formula, symmetry, system, method, remark, theoretical band gap Eg [eV], measured
β-Bi₂Pd, -, -, PBE, -, 0.00, "band gap 0 eV (β, a metal, no gap)"
Zr₂TiGeO₈, #8, "+3% biaxial strain parallel to (100), zero out-of-plane strain", PBE0, -, 5.32, -
cobalt zinc telluride (CoZnTe₂), #115, -1.5% (001) biaxial strain, B3LYP, "doubtful: the step to a band edge, which was taken from another method's bands, may not hold here", 2.06, -
ordered Sn₀.₂₅Si₀.₇₅O₂, #65, in the GeSi₃O₈ lattice, HSE06@PBE, -, 6.17, -
ZrTi3O8, C222, +3% biaxial strain in the (010) plane, PBEsol, -, 1.99, -
lead indium telluride (PbIn₂Te₄), -, 2D sheet, PBE, -, 0.00, -
melonite (NiTe₂), -, +1% (0001) biaxial strain, LDA, -, 0.00, "unstrained NiTe2 (P-3m1): band gap 0 eV (a metal, no gap)"
NbSTe, P-6m2, -, optB86b-vdW, -, 0.00, -